First-principles data

MEAM (force field) gives B2 TiPt (space group Pm-3m) a relative energy vs. the Pmma polymorph of 1.96 meV per atom.
rMS-RPBEl predicts that Al₄CoIrNi₂ (space group Fmmm, orthorhombic) has a calculated band gap E_g of 0.0 eV.
PBEsol gives ordered MnAl₂.₅Ga₀.₅ (space group Pbam, orthorhombic) (remark: not the ground state) a compression modulus of 107 GPa.
PET-OMat-S (machine-learned potential) predicts that Ni2In-type strontium fluoride (P = 12 GPa) has an average volume per atom of 13 Å³ per atom. In the lab, SrF2 (Fm-3m) at ambient pressure shows a volume of 16.26 Å³/atom (diffraction).
r2SCAN gives CoSi₂Ti₂V (space group R3m, rhombohedral) a crystal density of 5.067 g/cm3, a mean NN distance of 2.429 Å, a unit-cell parameter a of 4.050 Å, a unit-cell edge length c of 18.12 Å and a ⟨d_NN⟩ (V site, 7-fold coordination) of 2.523 Å.
r2SCAN gives AgAuCoNiSn₄ (space group Cm, monoclinic) a ΔH_f of 0.0 eV/atom.
LDA gives GeMnZr (space group P6̄2m, hexagonal) (↑↑↓ spin order) (remark: doubtful: it relaxed to a cell whose proportions differ from the given one's by over 8%) a magnetization M of 0.0 μ_B/atom.
HSE06 gives Au₂Fe₂O₅Se₂Sr₃ (space group I4/mmm, tetragonal) a largest on-site spin moment of 4.193 Bohr magnetons.